Calculations on CuPtF6 (R-3) with LDA+SOC yield a net magnetic moment μ of 0.1 μB/atom.
With HSE06, we obtain for erbium oxyfluoride (ErOF) (R-3m, #166) a net magnetic moment μ of 1.0 μB/atom.
Calculations on Cu2MnSiSe4 (I-42m) (+1.6% biaxial strain in the (001) plane, other dimensions held) with HSE06 yield a net magnetic moment μ of 0.6 μB/atom.
With LDA, we obtain for the ruthenium manganese telluride RuMnTe4 (P2/m, #10) a net magnetic moment μ of 0.5 μB/atom.
Calculations on intermetallic Ru2RhCo (P2/m, #10) (at the lattice parameters of Ru2RhPt) with r²SCAN yield a net magnetic moment μ of 1.1 μB/atom.
With r2SCAN+rVV10, we obtain for intermetallic Mn2CoIn (F-43m, #216) (remark: not the ground state) a net magnetic moment μ of 2.1 μB/atom. Measurements on it find a saturation moment per atom of 0.475 μB (polycrystal, 5 K, SQUID).
With LDA, we obtain for intermetallic CrAu2Pd (P4/mmm, #123) a net magnetic moment μ of 1.0 μB/atom.
Calculations on the cesium neodymium sulfide CsNdS2 (P6_3/mmc, #194) (biaxially strained by +1.5% in the (0001) plane) with PBEsol yield a net magnetic moment μ of 0.8 μB/atom.
With PBEsol, we obtain for CsCl-type NiMn (+0.8% [110] uniaxial strain) a net magnetic moment μ of 2.1 μB/atom.
With PBEsol, we obtain for intermetallic Mo2Co3Pt (P-6m2, #187) a net magnetic moment μ of 0.4 μB/atom.
With PBEsol+SOC, we obtain for GdScO2 (R-3m) a net magnetic moment μ of 1.7 μB/atom.
With PBE0, we obtain for the gold ruthenium bromide Au2RuBr6 (R-3, #148) a net magnetic moment μ of 0.2 μB/atom.
With r²SCAN, we obtain for IrRu (Pm-3m) a net magnetic moment μ of 1.2 μB/atom.
With HISS, we obtain for intermetallic TiAg5 (P4/mmm, #123) (at the lattice parameters of ZrAg5) a net magnetic moment μ of 0.3 μB/atom.
Calculations on D03 trimanganese silicide (-3.6% [001] uniaxial strain, lateral dimensions fixed) with PBEsol yield a net magnetic moment μ of 0.3 μB/atom.
Calculations on the lanthanum titanium telluride La2TiTe (R-3m, #166) with LDA (remark: not the ground state) yield a net magnetic moment μ of 0.5 μB/atom.